Sr3ScNiO6 (R-3c): theory against experiment

Lattice constant a
- expt.: 9.659 Å (powder XRD)
- calculated, PBE+U: 9.761 Å

Lattice constant c
- expt.: 10.855 Å (powder XRD)
- calculated, PBE+U: 10.96 Å